{"compound": "stannite-type Ag2FeSnS4", "method": "r²SCAN", "mean atomic volume [A^3/atom]": 23, "lab value": "volume 22.57 Å³/atom (diffraction)"}
{"compound": "Ta4CN", "space_group": "P-3m1", "method": "r²SCAN", "mean atomic volume [A^3/atom]": 14}
{"compound": "ZrNbPt6", "space_group": "P4/mmm", "method": "r²SCAN", "mean atomic volume [A^3/atom]": 16}
{"compound": "TaRu6Al5", "space_group": "Cmmm", "method": "r²SCAN", "mean atomic volume [A^3/atom]": 14}
{"compound": "Ba2NiRuO6", "space_group": "P6_3/mmc", "method": "r²SCAN", "mean atomic volume [A^3/atom]": 13}
{"compound": "Cd3ZnS4", "space_group": "Pmn21", "method": "r2SCAN+rVV10", "mean atomic volume [A^3/atom]": 23}
{"compound": "KBa2Bi2O7", "space_group": "I4mm", "method": "r2SCAN+rVV10", "mean atomic volume [A^3/atom]": 17}
{"compound": "BaPdGa", "space_group": "P213", "method": "r²SCAN", "mean atomic volume [A^3/atom]": 27}
{"compound": "RbBa2Ta3O10", "space_group": "P4/mmm", "method": "r²SCAN", "mean atomic volume [A^3/atom]": 15}
{"compound": "InGaO3 II", "method": "r2SCAN+rVV10", "mean atomic volume [A^3/atom]": 11, "lab value": "volume 11.42 Å³/atom (diffraction)"}
{"compound": "Sc3Zn11", "space_group": "Immm", "method": "r²SCAN", "mean atomic volume [A^3/atom]": 16}
{"compound": "Cu2BeSiTe4", "space_group": "I-4", "method": "r2SCAN+rVV10", "mean atomic volume [A^3/atom]": 25}
{"compound": "PdSbAs", "space_group": "Pmn2_1", "method": "r2SCAN+rVV10", "mean atomic volume [A^3/atom]": 21}
{"compound": "Ti3GeO", "space_group": "Cmcm", "method": "r²SCAN", "mean atomic volume [A^3/atom]": 13}
{"compound": "InSbTe3", "space_group": "R3m", "method": "rev-vdW-DF2", "mean atomic volume [A^3/atom]": 32}
{"compound": "Sc4Sb3S", "space_group": "Cmmm", "method": "r2SCAN+rVV10", "mean atomic volume [A^3/atom]": 23}
{"compound": "ordered HgTe0.8S0.2", "space_group": "R3m", "method": "HSE06+D3", "mean atomic volume [A^3/atom]": 32}
{"compound": "TiWRe", "space_group": "Cmcm", "method": "r²SCAN", "mean atomic volume [A^3/atom]": 15}
{"compound": "lithium potassium sulphate (KLiSO4)", "space_group": "Pna2_1", "method": "r²SCAN", "mean atomic volume [A^3/atom]": 14, "lab value": "KLiSO4 (P63): volume 14.12 Å³/atom (diffraction)"}
{"compound": "β-Si3N4", "space_group": "P63/m", "method": "r2SCAN+rVV10", "mean atomic volume [A^3/atom]": 10, "lab value": "volume 10.39 Å³/atom (200 K, diffraction)"}
{"compound": "caesium telluride (Cs2Te)", "space_group": "Pnma", "method": "HSEsol", "mean atomic volume [A^3/atom]": 51}
{"compound": "Hf2AlSi2", "space_group": "P4/mbm", "method": "r²SCAN", "mean atomic volume [A^3/atom]": 17}
{"compound": "LiCaP", "space_group": "Pnma", "method": "r2SCAN+U", "mean atomic volume [A^3/atom]": 19}
{"compound": "Sb3Te2S2", "space_group": "C2/m", "method": "r2SCAN+rVV10", "mean atomic volume [A^3/atom]": 30}
{"compound": "Li2SiO3", "space_group": "Cmc21", "method": "r²SCAN", "mean atomic volume [A^3/atom]": 10, "lab value": "volume 9.83 Å³/atom (298 K, diffraction)"}
{"compound": "La4Zn2O", "space_group": "I4/mmm", "method": "r2SCAN+rVV10", "mean atomic volume [A^3/atom]": 27}
{"compound": "siegenite (Ni2CoS4)", "method": "r²SCAN", "mean atomic volume [A^3/atom]": 15}
{"compound": "RbLaTa2O7", "space_group": "P4/mmm", "method": "HSE", "mean atomic volume [A^3/atom]": 15}
{"compound": "InGaTeO6", "space_group": "P321", "method": "r²SCAN", "mean atomic volume [A^3/atom]": 11}
{"compound": "indium sulphide (In2S3)", "space_group": "R-3c", "method": "HSE", "mean atomic volume [A^3/atom]": 22, "lab value": "volume 21.83 Å³/atom (diffraction)"}
{"compound": "ZrGeTe4", "space_group": "Cmc2_1", "method": "rev-vdW-DF2", "mean atomic volume [A^3/atom]": 30, "lab value": "volume 29.04 Å³/atom (150 K, diffraction)"}
{"compound": "double perovskite Ba2LuSbO6", "method": "r²SCAN", "mean atomic volume [A^3/atom]": 15}